trigonal MnFe$_{4}$Ga [P3m1, No. 156]
functional: r²SCAN
volume: 12 Å3/atom

MgBe35(CN2)36 [I-42m]
functional: r²SCAN
volume: 10 Å3/atom

SrTl2 [P63/mmc]
functional: r²SCAN
volume: 31 Å3/atom
expt.: volume = 30.53 Å³/atom (diffraction)

orthorhombic Er$_{2}$Al [Pnma, No. 62]
functional: r²SCAN
volume: 25 Å3/atom

trigonal K$_{16}$Na$_{16}$ThO$_{3}$(TeO$_{3}$)$_{15}$ [P3, No. 143], no spin
functional: r²SCAN
volume: 18 Å3/atom

trigonal La$_{3}$Ga$_{5}$SnO$_{14}$ [P321, No. 150]
functional: GGA-PBEsol
volume: 13 Å3/atom
expt.: volume = 13.19 Å³/atom (diffraction)

rhombohedral Ge$_{3}$Te$_{4}$ [R$\bar{3}$m, No. 166]
functional: r2SCAN+rVV10
volume: 27 Å3/atom

zinc gallate spinel
functional: r2SCANh
volume: 10 Å3/atom